With HSE06+D3(BJ), we obtain for C6H4ClNO [P21] a calculated lowest direct band-gap energy E_dir of 1.952 eV. With MS1, we obtain for Co2MgSi [Fm-3m] a density of states within about 0.2 eV of the Fermi energy of 0.402 states/eV per atom and an avg. Fermi velocity v_F of 2.456 10⁵ m/s. Calculations on AlMn3Mo2 [Cmmm] with GGA-PBEsol yield a calculated energy band gap of 0.0 eV. Calculations on BLa2Pd4Pt2 [I4/mmm] (under biaxial strain of -1% in the (001) plane) with GGA-PBEsol yield an atomic volume of 17 Å³ per atom. Calculations on FeNb2O6 [P42/mnm] with GGA-PBEsol yield an atomic volume of 11 Å³ per atom. Measurements on FeNb2O6 (Pbcn) find a volume of 11.43 Å³/atom (diffraction). With GGA-PBEsol, we obtain for CoNi2PtW2 [P4mm] a bulk modulus K of 275 GPa. Calculations on BiGe2LaO6 [R-3m] with PET-OMat-S (machine-learned potential) (remark: without LO-TO splitting) yield a highest Γ-point phonon frequency of 649 1/cm. With HSE, we obtain for Nb11W [Immm] (under 5 GPa pressure) an atomic volume of 17 Å³ per atom. Calculations on TaS2 [R-3m] with BEEF-vdW yield a density of states within about 0.2 eV of the Fermi energy of 0.531 states/eV per atom and an avg. Fermi velocity v_F of 4.947 10⁵ m/s. With r2SCAN+rVV10, we obtain for CuNi6Ru [P4/mmm] a density of states within about 0.2 eV of the Fermi energy of 0.858 states/eV per atom, a spin polarisation near the Fermi level of -49.41 % and a highest spin moment of any atom of 1.623 μ_B. Calculations on F3O3TeTl3 [R3] with GGA-PBEsol yield a m_e* of 0.69 mₑ. Calculations on Ba3IrO6 [Fm-3m] with GGA-PBEsol yield a magnetic moment per atom of 0.3 μB/atom. With GGA-PBEsol, we obtain for Ba2Bi5In [I4mm] a theoretical density of 9.219 g cm⁻³, a mean nearest-neighbor separation of 3.400 Å, a cell length a of 7.080 Å, a c lattice constant of 10.31 Å and an average of the 4 shortest interatomic distances from the In site of 3.316 Å. Calculations on C2MnY [Cmcm] (up-up-down-down antiferromagnetic order) with GGA-PBEsol yield a magnetic moment per atom of 0.0 μB/atom. Calculations on rock-salt ZnTe [Fm-3m] with MACE-MPA-0 (machine-learned potential) yield a bulk modulus K of 47 GPa. Experiment gives ZnTe (cubic ZnS type, F-43m) a bulk modulus of 51 GPa (mean cation polyhedral modulus, equals crystal's by symmetry). With MACE-MPA-0 (machine-learned potential), we obtain for Ag4Ni5 [I4/mmm] (remark: without LO-TO splitting) a highest Γ-point phonon frequency of 242 1/cm.